DFT results

[PBE+D4] CuAlCl4 (space group P2/m, no. 10), under uniaxial strain of +2.4% in the [100] direction, other dimensions fixed (remark: doubtful): orientationally averaged effective hole mass (harmonic average) = 4.487 m_e
[DFT (r2SCAN)] RbFe2Bi2 (space group I4/mmm, no. 139), AFM, alternating (001) planes (remark: doubtful: it includes the strain energy of another functional's geometry): total energy with respect to the ferromagnetically initialised solution = 5.22 meV per Fe atom
[DFT (PBEsol)] InSc3N4 (space group I4/mmm, no. 139), in the unit cell of YSc3N4: average nearest-neighbor distance = 2.252 angstrom, ⟨d⟩ from the In site to its 6 NNs = 2.319 angstrom
[DFT (PBEsol)] Cd5S2Se2Te (space group I-4m2, no. 119), -1.5% strain applied along the [001] axis: orientationally averaged effective hole mass (harmonic average) = 0.174 m_e, energy difference ΔE with respect to the unstrained lattice = 0.454 meV atom⁻¹, uniaxial stress (tension positive) = -0.343 GPa
[GLLB-SC] WMoTe4 (space group P-6m2, no. 187): orientationally averaged effective hole mass (harmonic average) = 0.516 m_e
[GFN1-xTB (tight binding)] TiO2(B): volume per atom = 11 Å³/atom; vs measured: TiO2 (P42/mnm): volume 10.39 Å³/atom (300 K, diffraction)
[DFT (PBE)] rock-salt AgCl (space group Fm-3m), +2.4% biaxial strain in the (111) plane: energy difference ΔE with respect to the unstrained lattice = 2.308 meV atom⁻¹, mean in-plane normal stress in the tension-positive convention = 0.745 GPa
[DFT (PBE)] Ir2NiCu (space group I4/mmm, no. 139), in the unit cell of Co2NiCu: product of resistivity and electron mean free path, averaged over directions = 5.104 10⁻¹⁶ Ω m², ρ_0λ within the basal plane = 4.487 10⁻¹⁶ Ω m², ρλ product along [001] = 7.045 10⁻¹⁶ Ω m²